rhombohedral MnS2 (R-3m); OFR2; net moment 1.00 μB per atom
hexagonal HfMn6Sn6(10-11) surface (P6/mmm), 12.2 Å thin film; DFT (PBEsol); net moment 1.06 μB per atom
monoclinic Mn2Ni4Zn3 (C2/m); HSEsol; net moment 1.06 μB per atom
tetragonal SmTiGe (I4/mmm); hybrid DFT (HSE06); net moment 2.35 μB per atom
tetragonal ErPd2Si2 (I4/mmm); HSE12s; net moment 0.61 μB per atom [measured: saturation moment per atom 1.52 μB (single crystal, in a saturating field, along c, 1.8 K, vibrating-sample magnetometry at 120 kOe along the easy c axis)]
tetragonal Pt4PdNi5 (P4/mmm); DFT (PBEsol); net moment 0.52 μB per atom
Ir2CoZn, thin (110)-oriented layer, ~8 Å thick, outermost Co replaced by Ni; DFT (LDA); net moment 0.17 μB per atom
tetragonal SrCo2Sb2(101) surface (I4/mmm), 8.0 Å thin film; r²SCAN+rVV10; net moment 0.68 μB per atom